| compound | space group | system | experiment | theory | result |
|---|---|---|---|---|---|
| cubic NbMo3 | Fm-3m | - | - | r2SCAN meta-GGA | cell parameter a 6.368 angstrom; ρ 9.795 g/cm³; avg. NN distance rNN 2.757 angstrom; shortest interatomic contact 2.757 angstrom |
| monoclinic Au2Ag5Zn4 | C2/m | Zn-site Ga (next to 7 Ag, 2 Au and 3 Zn), sublattice concentration 1/12 | - | r2SCAN meta-GGA | cell parameter a 9.084 angstrom; b 4.093 angstrom; lattice parameter c 9.764 angstrom; average bond length at the dopant site (12 nearest neighbors) 2.845 angstrom; relative change in mean atomic volume 0.347 % |
| trigonal Ag4Cu5 | P3m1 | - | - | r2SCAN meta-GGA | cell parameter a 2.751 angstrom; lattice parameter c 19.54 angstrom |
| γ-nickel(II) orthosilicate | - | Ni-site Hf, sublattice concentration 1/8 | - | r2SCAN meta-GGA | cell parameter a 8.151 angstrom; average bond length at the dopant site (6 nearest neighbors) 2.102 angstrom; relative change in mean atomic volume 4.116 % |
| Ac2MnO2Se2 | P-1 | - | - | HSE06 hybrid DFT | cell parameter a 4.097 angstrom; b 6.254 angstrom; lattice parameter c 6.963 angstrom |
| tetragonal Mg2AgGaS4 | I-42m | S-site P, sublattice concentration 1/16 | - | r2SCAN meta-GGA | cell parameter a 5.742 angstrom; lattice parameter c 10.74 angstrom; average bond length at the dopant site (4 nearest neighbors) 2.453 angstrom; relative change in mean atomic volume 0.458 % |
| rhombohedral TlIO3 (thallous iodate) | R3m | - | a = 6.346, c = 7.923 Å (trigonal) | r2SCAN meta-GGA | cell parameter a 6.310 angstrom; lattice parameter c 8.068 angstrom |
| tetragonal AgAl3As2Se2 | P-4m2 | Se-site S, sublattice concentration 1/8 | - | r2SCAN meta-GGA | cell parameter a 3.981 angstrom; lattice parameter c 11.90 angstrom; average bond length at the dopant site (4 nearest neighbors) 2.426 angstrom; relative change in mean atomic volume -0.921 % |
| tetragonal silver indium diselenide | - | Se-site P, sublattice concentration 1/20 | - | r2SCAN meta-GGA | cell parameter a 6.139 angstrom; lattice parameter c 11.82 angstrom; average bond length at the dopant site (4 nearest neighbors) 2.459 angstrom; relative change in mean atomic volume -0.862 % |
| L12 Fe3Pt | Pm-3m | Pt-site Si, sublattice concentration 1/8 | - | DFT (PBEsol) | cell parameter a 3.650 angstrom; average bond length at the dopant site (12 nearest neighbors) 2.528 angstrom; relative change in mean atomic volume -1.853 % |
| Ti5Ru4Rh | P4/mmm | - | - | r2SCAN meta-GGA | cell parameter a 3.075 angstrom; lattice parameter c 15.29 angstrom; ρ 8.572 g/cm³; avg. NN distance rNN 2.648 angstrom; shortest interatomic contact 2.635 angstrom |
| hexagonal La2Cu3Al | P63/mmc | - | - | r2SCAN meta-GGA | cell parameter a 5.640 angstrom; lattice parameter c 8.444 angstrom |
| K2SrTa2O7 | I4/mmm | - | a = 3.986, c = 21.785 Å (powder X-ray diffraction) | r2SCAN meta-GGA | cell parameter a 3.984 angstrom; lattice parameter c 21.80 angstrom |
| pyrite-type SiN2 | - | Si-site Rh, sublattice concentration 1/16 | - | HSE06 hybrid DFT | cell parameter a 4.446 angstrom; average bond length at the dopant site (6 nearest neighbors) 1.982 angstrom; relative change in mean atomic volume 1.733 % |
| monoclinic Ga5AlAs2Sb4 | Pm | Al-site Sn, sublattice concentration 1/4 | - | r2SCAN meta-GGA | cell parameter a 7.373 angstrom; b 4.263 angstrom; lattice parameter c 10.39 angstrom; average bond length at the dopant site (4 nearest neighbors) 2.733 angstrom; relative change in mean atomic volume 1.567 % |
| tetragonal BaCaNi2Si2 | P4mm | Ba-site K, sublattice concentration 1/4 | - | r2SCAN meta-GGA | cell parameter a 3.971 angstrom; lattice parameter c 8.844 angstrom; average bond length at the dopant site (8 nearest neighbors) 3.478 angstrom; relative change in mean atomic volume -0.100 % |